{"compound": "(0 0 1)-oriented MgHg2 surface", "space_group": "C2/m, no. 12", "system": "6.8 Å thin film", "method": "DFT-PBE", "theoretical Eg [eV]": 0.00, "expt.": "bulk MgHg2 (tI6 (MoSi2), I4/mmm): band gap = 0 eV (a metal, no gap)"}
{"compound": "Hg2CdTe3", "space_group": "C2, no. 5", "method": "HSE06@PBE", "theoretical Eg [eV]": 1.10}
{"compound": "CuAl3", "space_group": "Pm-3m, no. 221", "method": "WC", "theoretical Eg [eV]": 0.00}
{"compound": "BaSrRuO4", "space_group": "I4mm", "system": "(100) surface, 5.8 Å film", "method": "DFT-PBEsol", "theoretical Eg [eV]": 0.00}
{"compound": "(11-20)-oriented MgZnTe2 surface", "space_group": "R3m, no. 160", "system": "8.8 Å thin film", "method": "HSE06@PBE", "theoretical Eg [eV]": 2.91}
{"compound": "WRu", "space_group": "Amm2, no. 38", "method": "DFT (r2SCAN)", "theoretical Eg [eV]": 0.00, "expt.": "WRu (phase not stated): band gap = 0 eV (a metal, no gap)"}
{"compound": "CdZn5S4Te2", "space_group": "Cm", "method": "PBE+D3(BJ)", "theoretical Eg [eV]": 0.79}
{"compound": "RbZnH3", "space_group": "Pm-3m, no. 221", "method": "DFT-PBEsol", "theoretical Eg [eV]": 0.00}
{"compound": "S", "space_group": "Cmmm, no. 65", "method": "DFT (LDA)", "theoretical Eg [eV]": 0.00, "expt.": "S (orthorhombic, Fddd): band gap = 2.6 eV"}
{"compound": "AgBiPI", "space_group": "R3m", "system": "(11-20) surface, 8.1 Å film", "method": "DFT-PBE", "theoretical Eg [eV]": 0.74}
{"compound": "(1 1 0)-oriented zinc-blende InP surface", "system": "8.4 Å thin film", "method": "HSE06@PBE", "theoretical Eg [eV]": 1.81, "expt.": "bulk InP (cubic, F-43m): band gap = 1.34 eV (293 K)"}
{"compound": "(11-20)-oriented NbVN2 surface", "space_group": "P3m1, no. 156", "system": "9.3 Å thin film", "method": "DFT-PBE", "theoretical Eg [eV]": 0.00}
{"compound": "(0 0 1)-oriented rock-salt LiCl surface", "system": "10.1 Å thin film", "method": "HSEsol", "theoretical Eg [eV]": 7.09, "expt.": "bulk LiCl (Fm-3m): band gap = 9.4 eV"}
{"compound": "Hg2ZnS2Se", "space_group": "P3m1, no. 156", "method": "hybrid DFT (HSE06)", "theoretical Eg [eV]": 0.44}
{"compound": "stishovite (SiO2)", "space_group": "P42/mnm", "system": "(100) surface, 18.9 Å film", "method": "DFT-PBEsol", "theoretical Eg [eV]": 4.67, "expt.": "bulk SiO2 (P42/mnm): optical gap = 8.75 eV (single crystal, 290 K, optical absorption threshold)"}
{"compound": "TlSe-type TlInS2", "space_group": "I4/mcm", "system": "(100) surface, 11.6 Å film", "method": "HSE06@PBE", "theoretical Eg [eV]": 1.67, "expt.": "bulk TlInS2 (C2/c): band gap = 2.2 eV (indirect)"}